Ca2 Ga6 Y1, (10-10) surface slab, approximately 13 Å in thickness, {11-20}-oriented in the parent hexagonal frame, cadmium in place of the outermost calcium; HSE12s+SOC; density of states within about 0.2 eV of the Fermi level 0.442 states/eV per atom
Fr2Tl3I5 (C2/m); HLE16 (remark: doubtful); hole mass (harmonic mean over directions) 2.708 m_e
F5 K1 Zr1(100) (Immm, no. 71), film thickness 10.4 Å; r²SCAN+D3(BJ)-ATM; computed smallest direct gap 6.412 eV
CsBr3 (R-3m), (11-20) surface, 12.8 Å film; HSE06 hybrid DFT; mean distance to the nearest neighbour 2.838 Å; distance between the film's outermost nuclei 10.29 Å; shortest distance between two atoms 2.541 Å
corundum-type V₂O₃(11-20) (R-3c, no. 167), film thickness 4.8 Å; PET-OMat-S (machine-learned potential); surface energy 1.4 J/m²
Cu2 Ga1 In1 S4 (I-42m, no. 121), Ag dopant on a Cu site, doped with 25% silver; HSE06 hybrid DFT; computed widest gap near the Fermi level 1.459 eV; computed gap between filled and empty levels 1.459 eV
scheelite-type KRuO₄(001), film thickness 12.6 Å; HSE06 hybrid DFT (remark: doubtful); electron affinity 5.2 eV
As1 Pd1 Y1 (P4/nmm, no. 129), Sb dopant on an As site, 1 out of 8; HSE06 hybrid DFT; substitution energy 0.5 eV
C4 Si1 Ta1 Ti6 (P-6m2, no. 187), Sc dopant on a Ta site, 1 out of 4; DFT (PBEsol); substitution energy -0.1 eV
zinc-blende MgTe; HSE06 hybrid DFT; computed widest gap near the Fermi level 3.287 eV; computed gap between filled and empty levels 3.287 eV; vs experiment: band gap 3.6 eV
Nb8 Ru1(101) (I4/mmm, no. 139), film thickness 6.1 Å; WC; work function 3.2 eV
Bi2 S3 Sb2 Te3 (P2/m, no. 10); PET-MAD-S 1.6+D3(BJ) (machine-learned potential) (remark: without LO-TO splitting); highest zone-center phonon 245 cm⁻¹
Pt2 S8 Sn1 Zr1 (P-3m1, no. 164), neutral Pt-on-S antisite (site 2 of 4), 36-atom supercell; HSE06+D3(BJ); computed widest gap near the Fermi level 1.194 eV; computed gap between filled and empty levels 1.194 eV
Hg2Zn3SeTe4 (R3m), (11-20) surface, 6.5 Å film; DFT (PBEsol); electron affinity 4.0 eV
As1 Nb1 P2 Ta2(010) (Amm2, no. 38), film thickness 10.0 Å; r²SCAN+D3(BJ)-ATM; surface energy 2.9 J/m²
Hf4Ti3CN6 (R3m), S substituting for N (site 2 of 6), 16.7% S; optB86b-vdW; density of states within about 0.4 eV of the Fermi level 0.385 states/eV per atom
pyrochlore Eu₂Sn₂O₇, neutral Eu monovacancy, 44-atom supercell; HSEsol; net spin moment of the cell 39 μB; largest spin moment on one atom 5.968 μB
TaCuZn2 (P4mm), Hg substituting for Zn (next to 4 Ta and 8 Zn), 1 in 16; r²SCAN+SOC; substitution energy 0.6 eV
Mo1 Pt3 (P6₃/mmc, no. 194); HSE06 hybrid DFT; volume 15 Å³ per atom
I3 Li2 Tl1 (P-4m2, no. 115), Cd dopant on a Tl site, 1 out of 4; PET-OMat-S (machine-learned potential); substitution energy 1.5 eV
Sr2NF (Fd-3m); HSE06 hybrid DFT; volume 19 Å³ per atom
Ca2 In8 Rh1 (P4/mmm, no. 123); r²SCAN+D3(BJ)-ATM; density of states within about 0.4 eV of the Fermi level 0.382 states/eV per atom
Al2 N1 Sc6 (Fm-3m, no. 225); PET-OMAD-S (machine-learned potential); shear modulus (Hill average) 53.97 GPa; Young's modulus (Hill average) 131.5 GPa; elastic constant C11 131.7 GPa; elastic constant C12 50.91 GPa; elastic constant C44 65.55 GPa; Poisson's ratio (Hill average) 0.218
B12 U1 (Fm-3m, no. 225); r²SCAN+rVV10; volume 8 Å³ per atom; vs experiment: volume 8.01 Å³/atom (diffraction)